| Crystal | Symmetry | Theory | Calculated band gap [eV] | measured |
|---|---|---|---|---|
| ScAl3O6 | R3 | HSE06 hybrid DFT | 7.2 | - |
| O2 Sr1 Zn1 | Pnma, #62 | DD-r2SCANH with spin-orbit coupling | 5.0 | O2 Sr1 Zn1 (Pnma): band gap 3.95 eV (nanostructure, optical absorption edge) |
| CsNa2Ba2H5Cl2 | I4/mmm | HSE06 hybrid DFT | 4.4 | - |
| Li2 Se2 Zn1 | P42/nmc, #137 | HSE06 hybrid DFT | 2.8 | - |
| PdS2 | P21/c | HSE06 with spin-orbit coupling | 1.5 | PdS2 (Pbca): band gap 0.7 eV |
| Hf2 O6 Ti1 | P-1, #2 | HSE06 hybrid DFT | 4.9 | - |
| columbite-type SnO2 | - | HSE06 hybrid DFT | 3.2 | SnO2 (Pbcn): band gap 3.74 eV (film, optical transmission) |
| Fe3Al2Si3 | P-1 | HSE06 hybrid DFT | 1.0 | band gap 0.18 eV (polycrystal, Arrhenius plot of resistivity) |
| As2 O5 Ti1 | P21/c, #14 | evGW0 | 6.5 | - |
| Ga3 Na3 Sb4 | I-43d, #220 | HSE06 hybrid DFT | 0.5 | - |
| ordered Cs0.5Rb0.5SnI3 | Pmc21, #26 | r2SCAN meta-GGA | 1.3 | Cs0.5Rb0.5SnI3 (alloy, Pnma): band gap 1.5 eV (film, photoluminescence peak) |
| F1 Na3 Po1 | Pm-3m, #221 | HSE06 hybrid DFT | 2.3 | - |
| Pd1 Zn2 | P6222, #180 | r2SCAN meta-GGA | 0.0 | - |
| Ac1 Br1 O1 | P4/nmm, #129 | r2SCAN+rVV10 | 4.6 | - |
| pyrochlore Hg2Ta2O7 | - | HSE06 hybrid DFT | 2.1 | band gap 1.8 eV (n-type electrode) |
| Cu2SiO3 | Pnma | r2SCAN meta-GGA | 1.6 | - |